| compound | space group | system | measured | method | remark | result |
|---|---|---|---|---|---|---|
| CdZn5S6 | Pmm2 | - | - | PBEsol | without LO-TO splitting | maximum zone-center phonon frequency (no LO-TO splitting) 333 1/cm |
| Bi4O7 | P-1 | - | volume = 15.47 Å³/atom (diffraction) | r2SCAN | - | average volume per atom 15.6 Å³/atom |
| Ba2Ga2TaNbO10 | P-1 | - | - | r2SCAN | doubtful: the cells may differ in a second way, such as a distortion that only some of them made, so their differences needn't come from the stated change | mixing energy relative to BaGaTaO5 and BaGaNbO5 in the C2/c structure -0.805 meV/atom |
| Zr2As2S | I4/mmm | - | - | PBEsol | doubtful: the cell is unstable against strain in DFT | elastic stiffness coefficient c11 57.33 GPa; elastic stiffness coefficient c12 131.8 GPa; elastic stiffness coefficient c13 39.26 GPa; elastic stiffness coefficient c33 47.82 GPa; elastic stiffness coefficient c44 9.21 GPa |
| Cd2MgZn3Te6 | P1 | - | - | evGW0@r²SCAN | - | theoretical VBM–CBM gap 2.34 eV |
| CaAg2SiS4 | I-42m | - | - | vdW-DF-C09 | doubtful: it relaxed to a cell whose proportions differ from the given one's by over 8% | formation energy -0.93 eV atom⁻¹ |
| spinel magnesium orthosilicate | - | - | Mg2SiO4 (forsterite, Pnma): band gap = 8.4 eV (single crystal) | PBE0-1/3 | - | theoretical Eg (direct) 8.651 eV |
| Pd3MgCu2 | P-3m1 | - | - | r2SCAN | - | density of states N(E) averaged over approximately EF ± 0.2 eV 0.374 states/eV per atom; direction-averaged Drude plasma frequency 6.662 eV; in-plane Drude plasma frequency 6.794 eV; Drude ħω_p (c-axis component) 6.390 eV; ⟨ρλ⟩ (orientational average) 9.242 10⁻¹⁶ Ω m²; basal-plane ρλ 8.460 10⁻¹⁶ Ω m² |
| Ta2CrFe | Fm-3m | +1% biaxial strain parallel to (001) | - | r2SCAN | - | density of states N(E) averaged over approximately EF ± 0.2 eV 0.291 states/eV per atom; average vF 4.031 10⁵ m/s; E_strain 4.781 meV/atom; average in-plane stress (tensile positive) 5.243 GPa |
| Ba9Te2Se | C2/m | - | - | HSE06 | - | theoretical VBM–CBM gap 0.00 eV |
| BeCu2I4 | I-42m | - | - | PBEsol | - | min. optical phonon freq. at Γ (imag. as negative) 52.56 1/cm; average electronic part of the relative permittivity 5.495; static refractive index n(0) averaged over directions 2.344; signed birefringence (nε − nω) -0.007 |
| Zr2Nb2CN | P2/m | - | - | SG4 | - | density of states N(E) averaged over approximately EF ± 0.2 eV 0.422 states/eV per atom |
| InGa2P3 | I-4m2 | -1.2% biaxial strain parallel to (001) | - | GFN1-xTB (tight binding) | - | min. optical phonon freq. at Γ (imag. as negative) 65.55 1/cm |
| ordered Ba0.5Ca0.5S | R-3m | +1.6% (0001) biaxial strain, out-of-plane dimension fixed | - | WC | without LO-TO splitting | maximum zone-center phonon frequency (no LO-TO splitting) 236 1/cm |
| NiGaO3 | P6_3/mmc | -1% biaxial strain parallel to (11-20) | - | rev-vdW-DF2 | - | magnetization M 0.20 Bohr magnetons per atom |
| KGaGeS4 | I-4 | - | - | r²SCAN+D3(BJ) | - | average electronic part of the relative permittivity 4.568; static refractive index n(0) averaged over directions 2.137; signed birefringence (nε − nω) -0.069 |